formula & space group & case & functional & remark & result & lab value \\
\hline
Y2TeSeF2 & C2/m & - & PET-MAD-S 1.6 (machine-learned potential) & - & transverse speed of sound in a polycrystal 2.420 km/s; elastic Debye temperature 284.2 K & - \\
tetragonal K$_2$SeCl$_4$ & I4/mmm & - & r2SCAN & - & lowest optical phonon at the zone centre (negative if imaginary) 52.86 cm⁻¹ & - \\
orthorhombic Ba$_2$PtO$_4$ & Pbam & - & r2SCAN-L & - & volume 16 Å³/atom & - \\
rhombohedral Sb$_2$S$_2$Te & R3m & - & HSE06+D3(BJ) & - & theoretical band gap 0.9 eV & - \\
ZrTaW8 & P-1 & - & r2SCAN & - & density of states within about 0.2 eV of the Fermi level 0.433 states/eV per atom & - \\
D03 Fe$_3$Ge & - & +2.4% [111] uniaxial strain & WC & - & magnetic moment 1.6 μB/atom & unstrained Fe3Ge (Fm-3m): saturation moment per atom 1.323 μB (saturation magnetisation) \\
rhombohedral ordered In$_{0.6}$Ga$_{0.4}$N & R3m & - & PET-OMAD-S (machine-learned potential) & without LO-TO splitting & highest zone-center phonon 665 cm-1 & - \\
tetragonal AsSeO & I4/mmm & - & HSE06 & - & volume 16 Å³/atom & - \\